Simulation summary

According to AM05, Ru incorporated on the Rh sublattice (Ru$_{\mathrm{Rh}}$) in ThCr2Si2-type BaRh$_2$As$_2$ (I4/mmm, no. 139) (Ru doping level: 25%) has an average DOS within approximately ±0.4 eV of the Fermi level of 0.567 states/eV per atom.

According to DFT (PBEsol), Sn$_2$NiF$_6$ (P-3, no. 147) has a total magnetic moment per atom of 0.2 μ_B/atom.

According to HSE06 hybrid DFT, a neutral Zn vacancy defect (Vac$_{\mathrm{Zn}}$) (site 1 of 3) in ordered Cd$_{0.25}$Zn$_{0.75}$S (R3m, no. 160) (32-atom supercell, referenced to the pure elements) (remark: doubtful: it includes the strain energy of another functional's geometry) has a defect formation energy of 5.3 eV.

At the r2SCAN meta-GGA level, Ni$_4$Cu (C2/m, no. 12) shows a cell length a of 4.276 Å, a lattice constant b of 12.38 Å, a unit cell dimension c of 2.471 Å, a volumetric mass density of 9.275 g/cm^3, a mean NN distance of 2.446 Å and an average distance between Cu and its 12 nearest neighbours of 2.482 Å.

According to HSE06 hybrid DFT, Tl$_3$AgH$_4$ (Imm2, no. 44) has a cell volume per atom of 18 Å3/atom.

At the DFT-LDA level, neutral interstitial Si (Si$_{\mathrm{i}}$) in PtAl$_4$Si (R-3m, no. 166) (supercell size: 24 atoms) (remark: doubtful) shows an average DOS within approximately ±0.4 eV of the Fermi level of 0.270 states/eV per atom.

According to r2SCAN meta-GGA, Ti substituting for Mo in scheelite-type CaMoO4 (I41/a) (1 in 8) has a net spin magnetisation per cell of 2.001 μ_B and a largest local spin magnetic moment μ$_{spin}$ of 0.358 μ_B.

At the vdW-DF-C09 level, ordered LaP$_{0.5}$As$_{0.5}$ (R-3m, no. 166) (remark: doubtful: it includes the strain energy of another functional's geometry) shows a formation energy of -1.6 eV/atom.

According to r2SCAN meta-GGA, a neutral P-on-Sb antisite (P$_{\mathrm{Sb}}$) (site 2 of 2) in Al$_7$P$_2$As$_3$Sb$_2$ (R3m, no. 160) (56-atom supercell, referenced to the pure elements) has a defect formation energy of -1.2 eV.

According to DFT (PBEsol), NiWO$_4$ (nickel tungstate) (P2$_1$/c, no. 14) has a largest local spin magnetic moment μ$_{spin}$ of 1.468 μ_B, a Hill shear modulus of 89.31 GPa, a Young's modulus (Voigt–Reuss–Hill average) of 232.7 GPa, a polycrystalline Poisson's ratio ν (Hill average) of 0.303, a polycrystalline longitudinal sound velocity of 6.280 km s⁻¹ and a v$_t$ (polycrystal) of 3.340 km s⁻¹. When NiWO4 (P2/c) is measured, the ordered moment is 2.25 μB (single crystal, for Ni, single-crystal neutron diffraction).

According to DFT (PBEsol), the (101) surface of Ca2Rh (I4/mcm) (11.5 Å film) has a WF of 3.0 eV.

According to DFT (PBEsol), Cs$_2$CuAuBr$_6$(100) surface (I4/mmm, no. 139) (11.3-Å-thick slab) has an E$_{vac}$ − E$_{CBM}$ of 5.3 eV.

According to r2SCAN meta-GGA, HfCuZn(10-10) surface (P-62m, no. 189) (17.5-Å-thick slab) has a computed E$_g$ of 0.0 eV.

According to r2SCAN meta-GGA, TaCoCuAl (P4mm, no. 99) has an average DOS within approximately ±0.2 eV of the Fermi level of 0.575 states/eV per atom and an average v$_F$ of 3.787 10⁵ m/s.

At the rVV10 level, a 2D sheet of BiIn$_3$Te$_6$ (P2$_1$/m, no. 11) (1L) shows a cleaving energy of 0.4 J m-2.

According to MS0, NaLi$_2$LaP$_2$(11-20) surface (P-3m1, no. 164) (6.4-Å-thick slab) (remark: doubtful: it includes the strain energy of another functional's geometry) has a surface energy of 1.0 J m-2.

At the r2SCAN-L level, FeCoPt$_2$O$_6$ (Cmmm, no. 65) shows an average DOS within approximately ±0.4 eV of the Fermi level of 0.417 states/eV per atom, a spin polarization near the Fermi level of -78.52 % and a largest local spin magnetic moment μ$_{spin}$ of 3.757 μ_B.

At the HSE06 hybrid DFT level, Ta4PtNi (P4/mcc) shows an average DOS within approximately ±0.4 eV of the Fermi level of 0.610 states/eV per atom.

At the r2SCAN meta-GGA level, a neutral Ru vacancy defect (Vac$_{\mathrm{Ru}}$) in RuIr$_3$ (P4/mmm, no. 123) (Ir-rich limit, 32-atom supercell) shows a defect formation energy of 2.3 eV.

According to PET-OMat-S (machine-learned potential), Co incorporated on the Ni sublattice (Co$_{\mathrm{Ni}}$) in Pd$_3$Ni (C2/m, no. 12) (on 1 of 8 sublattice sites) has an energy of substitution of 0.0 eV.

According to DFT (PBEsol), Hf$_3$TiV$_2$Ta$_4$C$_{10}$ (Pm, no. 6) has an average DOS within approximately ±0.4 eV of the Fermi level of 0.317 states/eV per atom and an E$_{mix}$ (ref. Ti$_2$VTa$_2$C$_5$ and Hf$_2$VTa$_2$C$_5$, both R3m) of 5.826 meV per atom.

According to HSE06 hybrid DFT, a neutral Ni vacancy defect (Vac$_{\mathrm{Ni}}$) in Ti$_3$Pt$_2$NiSi$_3$ (P3m1, no. 156) (supercell size: 36 atoms) has a computed max. energy gap near E$_F$ of 0.896 eV and a computed ε(lowest unoccupied) − ε(highest occupied) of 0.896 eV.

According to optB88-vdW, Re incorporated on the Co sublattice (Re$_{\mathrm{Co}}$) in TaCo$_2$ (Fd-3m, no. 227) (on 1 of 16 sublattice sites) has an average DOS within approximately ±0.4 eV of the Fermi level of 1.375 states/eV per atom, a spin polarization near the Fermi level of -3.92 % and a largest local spin magnetic moment μ$_{spin}$ of 0.203 μ_B.

According to HSE06 hybrid DFT, Na2ZrGe2SO6 (P1) (close pair) has a cell length a of 5.707 Å, a lattice constant b of 7.089 Å, a unit cell dimension c of 9.894 Å and a shortest S–S distance of 3.065 Å.